{"compound": "Sr2TiCoO6", "space_group": "P4/mmm", "system": "+3% uniaxial strain parallel to [001]", "method": "PBEsol", "volume per atom [A^3/atom]": 11.3}
{"compound": "TiNbCN", "space_group": "Cm", "system": "+0.75% biaxial strain in the (001) plane", "method": "PET-MAD-S 1.6 (machine-learned potential)", "volume per atom [A^3/atom]": 10.6}
{"compound": "NaLaHf2O6", "space_group": "Fm-3m", "method": "PBEsol", "volume per atom [A^3/atom]": 13.3}
{"compound": "BiNbTe4", "space_group": "P-6m2", "method": "LDA", "volume per atom [A^3/atom]": 28.3}
{"compound": "hexagonal GeSb4Te7", "method": "rev-vdW-DF2", "volume per atom [A^3/atom]": 31.7}
{"compound": "ordered Ta0.5Nb0.5Sb", "space_group": "Imm2", "method": "PBE", "volume per atom [A^3/atom]": 21.4}
{"compound": "Si3C", "space_group": "P-4m2", "method": "PBEsol", "volume per atom [A^3/atom]": 14.6}
{"compound": "chalcopyrite MgGeAs2", "method": "vdW-DF", "volume per atom [A^3/atom]": 27.3}
{"compound": "PtSi", "space_group": "P63/mmc", "method": "PBEsol", "volume per atom [A^3/atom]": 15.7, "measured": "PtSi (Pnma): volume 14.79 Å³/atom (diffraction)"}
{"compound": "ordered VW0.5Mo0.5S4", "space_group": "P-6m2", "method": "PBE+D3(BJ)", "volume per atom [A^3/atom]": 16.9}
{"compound": "In6AsSb5", "space_group": "P3m1", "system": "+3% isotropic strain within the (0001) plane", "method": "r2SCAN", "volume per atom [A^3/atom]": 35.6}
{"compound": "double perovskite Ba2MgWO6", "space_group": "Fm-3m", "method": "PBEsol", "volume per atom [A^3/atom]": 13.1, "measured": "volume 13.32 Å³/atom (diffraction)"}
{"compound": "orthorhombic YVO3", "system": "P21/c starting geometry", "method": "PBEsol", "volume per atom [A^3/atom]": 10.9, "measured": "volume 11.14 Å³/atom (diffraction)"}
{"compound": "Ti4Si3Ge", "space_group": "P2/m", "method": "rev-vdW-DF2", "volume per atom [A^3/atom]": 15.1}
{"compound": "Ti3NbB4", "space_group": "Pm", "system": "-3.6% isotropic strain within the (010) plane", "method": "MACE-MPA-0 (machine-learned potential)", "volume per atom [A^3/atom]": 10.3}
{"compound": "Ba2FeNbO6", "space_group": "P4/mmm", "method": "PET-OMat-S (machine-learned potential)", "volume per atom [A^3/atom]": 14.0}